Computed values

- GaAl2P3 (C222), neutral Ga vacancy, 24-atom cell: GGA-PBEsol calculated largest E<sub>g</sub> near the Fermi energy 1.169 eV, calculated occupied-unoccupied gap 0.000 eV
- CdCaSi<sub>2</sub>O<sub>6</sub> (#15): LDA calculated largest E<sub>g</sub> near the Fermi energy 3.497 eV, calculated occupied-unoccupied gap 3.497 eV
- GaIn<sub>3</sub>O<sub>6</sub> (#146): LDA calculated largest E<sub>g</sub> near the Fermi energy 0.988 eV, calculated occupied-unoccupied gap 0.988 eV
- Al<sub>4</sub>InN<sub>5</sub> (#160): GGA-PBE calculated largest E<sub>g</sub> near the Fermi energy 1.449 eV, calculated occupied-unoccupied gap 1.449 eV [observed: Al0.8In0.2N (alloy, P63mc): band gap = 4.44 eV (film, in the basal plane, 300 K, spectroscopic ellipsometry)]
- Sn<sub>2</sub>Si<sub>3</sub>GeN<sub>8</sub> (#6): AM05 calculated largest E<sub>g</sub> near the Fermi energy 2.066 eV, calculated occupied-unoccupied gap 2.066 eV
- Na4BaS2Br2 (P4/mmm): HSE calculated largest E<sub>g</sub> near the Fermi energy 3.185 eV, calculated occupied-unoccupied gap 3.185 eV
- AlMg<sub>2</sub>N<sub>2</sub>I (#119), lithium-for-magnesium substitution (4-fold site), 1 out of 10: GGA-PBEsol (remark: doubtful: the moment doesn't fit the electron count, so bands are partly filled on this k-mesh) calculated largest E<sub>g</sub> near the Fermi energy 1.835 eV, calculated occupied-unoccupied gap 0.000 eV
- TiPtSi (I-4m2), neutral Pt vacancy, under -0.8% of biaxial strain in the (001) plane (on the ordered crystal's own axes), 24-atom cell: MS2 calculated largest E<sub>g</sub> near the Fermi energy 0.590 eV, calculated occupied-unoccupied gap 0.590 eV